{"compound": "Lu3NbO7", "space_group": "P-1, triclinic", "expt.": "Lu3NbO7 (alloy, Fm-3m): band gap = 3.8 eV (absorption edge in optical transmission)", "method": "DFT-HSE06", "computed minimum vertical gap between the valence and conduction bands [eV]": 4.33, "computed E_g^SOC [eV]": 4.29, "computed SOC-corrected minimum direct gap [eV]": 4.31}
{"compound": "Cu2HfSeS2", "space_group": "C2/m, monoclinic", "method": "DFT-HSE06", "computed minimum vertical gap between the valence and conduction bands [eV]": 1.56, "computed E_g^SOC [eV]": 1.47, "computed SOC-corrected minimum direct gap [eV]": 1.56}
{"compound": "Ag(BF4)F", "space_group": "C2/c, monoclinic", "method": "DFT-HSE06", "computed minimum vertical gap between the valence and conduction bands [eV]": 2.99}
{"compound": "copper(II) niobate (CuNb2O6)", "space_group": "Pbcn, orthorhombic", "method": "DFT-HSE06", "computed minimum vertical gap between the valence and conduction bands [eV]": 3.92}
{"compound": "ordered Rb0.5K0.5Se", "space_group": "P-62m, hexagonal", "method": "DFT-HSE06", "computed minimum vertical gap between the valence and conduction bands [eV]": 2.24, "computed E_g^SOC [eV]": 1.58, "computed SOC-corrected minimum direct gap [eV]": 2.13}
{"compound": "C16H14CaO8", "space_group": "C2/c, monoclinic", "method": "DFT-HSE06", "computed minimum vertical gap between the valence and conduction bands [eV]": 4.17, "computed E_g^SOC [eV]": 4.10}
{"compound": "RbScSnI6", "space_group": "P312, trigonal", "method": "DFT-HSE06", "computed minimum vertical gap between the valence and conduction bands [eV]": 2.97, "computed E_g^SOC [eV]": 2.73, "computed SOC-corrected minimum direct gap [eV]": 2.78}
{"compound": "Ruddlesden-Popper Sr3Cr2O7", "method": "DFT-HSE06", "computed minimum vertical gap between the valence and conduction bands [eV]": 2.25}
{"compound": "RbInVCl6", "space_group": "P-31c, trigonal", "method": "DFT-HSE06", "computed minimum vertical gap between the valence and conduction bands [eV]": 2.96}
{"compound": "EuBN2", "space_group": "R-3c", "method": "DFT-HSE06", "computed minimum vertical gap between the valence and conduction bands [eV]": 1.60}
{"compound": "AlB12H12", "space_group": "P-1, triclinic", "method": "DFT-HSE06", "computed minimum vertical gap between the valence and conduction bands [eV]": 2.04}
{"compound": "ordered Cs1.5K0.5Te", "space_group": "P-4m2, tetragonal", "method": "DFT-HSE06", "computed minimum vertical gap between the valence and conduction bands [eV]": 2.65, "computed E_g^SOC [eV]": 2.41, "computed SOC-corrected minimum direct gap [eV]": 2.47}